Computed values

When trigonal Mn₂PCl (P3m1) (AFM, alternating (11-20) planes) is calculated with RPBE+U, the density of states within about 0.2 eV of the Fermi level is 0.270 states/eV per atom and the largest spin moment on one atom is 4.211 μB.
When hexagonal W₂BSi (P-6m2) is calculated with PBE, the density of states within about 0.2 eV of the Fermi level is 0.584 states/eV per atom and the mean Fermi velocity is 3.823 10⁵ m/s.
We ran optB88-vdW on 1T-PtSe₂ (P-3m1) ((0001) biaxial strain, ε = +0.75%) and found that its density of states within about 0.2 eV of the Fermi level is 0.199 states/eV per atom, its energy relative to the unstrained cell is 1.304 meV/atom and its mean in-plane stress, positive in tension is 1.171 GPa.
We ran PBEsol on Hf3NbN2 (Amm2) and found that its density of states within about 0.2 eV of the Fermi level is 0.380 states/eV per atom.
When tetragonal Ta₃Si₅ (P4/mmm) is calculated with LDA, the density of states within about 0.2 eV of the Fermi level is 0.782 states/eV per atom.
We ran PBEsol on hexagonal BaVSe₃ (P6₃/mmc) (FM ordering) and found that its density of states within about 0.2 eV of the Fermi level is 0.803 states/eV per atom, its spin polarisation near the Fermi level is 69.83 % and its largest spin moment on one atom is 0.935 μB.
When monoclinic CuCo₂AlO₄ (C2/m) (pressurized to 6 GPa) is calculated with PBEsol, the density of states within about 0.2 eV of the Fermi level is 0.349 states/eV per atom.
We ran PBE on hexagonal VZrRuN₃ (P-6) and found that its density of states within about 0.2 eV of the Fermi level is 0.567 states/eV per atom.
When fluorite-type PtAl₂ (Fm-3m) ((001) biaxial strain, ε = -1%) is calculated with RPBE, the density of states within about 0.2 eV of the Fermi level is 0.402 states/eV per atom, the mean Fermi velocity is 9.788 10⁵ m/s, the energy relative to the unstrained cell is 1.365 meV/atom and the mean in-plane stress, positive in tension is -1.345 GPa.
When tetragonal PtCoSi₄ (P4/mmm) is calculated with r2SCAN, the density of states within about 0.2 eV of the Fermi level is 0.203 states/eV per atom.
We ran LDA on trigonal ordered SnSe₀.₅Te₁.₅ (P3m1) (lattice fixed to that of Mo₂SeTe₃) and found that its density of states within about 0.2 eV of the Fermi level is 0.599 states/eV per atom.
We ran LDA on NbN (Fm-3m) and found that its density of states within about 0.2 eV of the Fermi level is 0.481 states/eV per atom.
When hexagonal LiScTa (P6₃/mmc) is calculated with LDA+U, the density of states within about 0.2 eV of the Fermi level is 1.331 states/eV per atom.
We ran PW91 on cubic Ag₃Sb (Pm-3m) (pressurized to 15 GPa) and found that its density of states within about 0.2 eV of the Fermi level is 0.267 states/eV per atom.
When HfN (Fm-3m) is measured, the shear modulus is 141 GPa (isotropic average), the Young's modulus is 411 GPa (rock salt), the C11 is 679 GPa (295 K, neutron scattering) and the C12 is 119 GPa (295 K, neutron scattering). We ran MS2 on delta-HfN and found that its density of states within about 0.2 eV of the Fermi level is 0.298 states/eV per atom, its mean Fermi velocity is 11.07 10⁵ m/s, its shear modulus (Hill average) is 165.9 GPa, its Young's modulus (Hill average) is 419.1 GPa, its elastic constant C11 is 648.2 GPa and its elastic constant C12 is 118.0 GPa.
When hexagonal InBNP (P-6m2) is calculated with r²SCAN+rVV10 (remark: doubtful: it relaxed to a cell whose proportions differ from the given one's by over 8%), the density of states within about 0.2 eV of the Fermi level is 0.573 states/eV per atom.
When MoH (P42/mmc) is calculated with PBE, the density of states within about 0.2 eV of the Fermi level is 0.573 states/eV per atom and the mean Fermi velocity is 4.800 10⁵ m/s.
When rhombohedral Ni₃Tl₂S₂ (R-3m) ((10-10) biaxial strain, ε_∥ = +3%, ε_⊥ = 0) is calculated with PBEsol, the density of states within about 0.2 eV of the Fermi level is 0.703 states/eV per atom, the energy relative to the unstrained cell is 12.95 meV/atom and the mean in-plane stress, positive in tension is 3.857 GPa.
We ran r2SCAN on AgAuCuSn (P3m1) (-3% biaxial strain in the (0001) plane) and found that its density of states within about 0.2 eV of the Fermi level is 0.395 states/eV per atom, its mean Fermi velocity is 9.412 10⁵ m/s and its mean in-plane stress, positive in tension is -2.618 GPa.
We ran r2SCAN on tetragonal Ca₄SnBi (P4mm) (lattice fixed to that of Ca₄AlBi) and found that its density of states within about 0.2 eV of the Fermi level is 0.702 states/eV per atom.
We ran r2SCAN on Al4SbN3 (Cm) (on the lattice of Al4AsN3) and found that its density of states within about 0.2 eV of the Fermi level is 0.131 states/eV per atom.
We ran LDA on a sheet of HfTe2 (remark: doubtful) and found that its density of states within about 0.2 eV of the Fermi level is 0.300 states/eV per atom.
We ran PBE+D3(BJ) on TaWS2Se2 (P3m1) (-1.5% uniaxial strain along [11-20]) and found that its density of states within about 0.2 eV of the Fermi level is 0.425 states/eV per atom, its energy relative to the unstrained cell is 2.810 meV/atom and its uniaxial stress, positive in tension is -2.963 GPa.
We ran WC on PdNiGeSi (Pm) (+5.4% shear strain between [100] and [010]) and found that its density of states within about 0.2 eV of the Fermi level is 0.264 states/eV per atom.
When rammelsbergite (NiAs2) (Pnnm) (+1.6% biaxial strain in the (001) plane) is calculated with WC, the density of states within about 0.2 eV of the Fermi level is 0.425 states/eV per atom, the energy relative to the unstrained cell is 4.465 meV/atom and the mean in-plane stress, positive in tension is 2.546 GPa.
When La2Ag4ZnPb (R-3m) is calculated with PBEsol, the density of states within about 0.2 eV of the Fermi level is 0.409 states/eV per atom.
When NiAs-type MoN is calculated with PBE, the density of states within about 0.2 eV of the Fermi level is 0.467 states/eV per atom and the mean Fermi velocity is 6.952 10⁵ m/s.
We ran r²SCAN+rVV10 on PdAuSn6Bi2 (C2) and found that its density of states within about 0.2 eV of the Fermi level is 0.408 states/eV per atom.
We ran PBEsol+D3(BJ) on orthorhombic GaBAsSb (Pmm2) (remark: doubtful) and found that its density of states within about 0.2 eV of the Fermi level is 0.059 states/eV per atom.
We ran r2SCAN on LiNi3Cu3Ge (Amm2) and found that its density of states within about 0.2 eV of the Fermi level is 0.460 states/eV per atom.
We ran PBE on GeSi7 (R3) and found that its density of states within about 0.2 eV of the Fermi level is 0.114 states/eV per atom.
When trigonal MgLu₂C₂ (P-3m1) is calculated with rSCAN, the density of states within about 0.2 eV of the Fermi level is 0.040 states/eV per atom.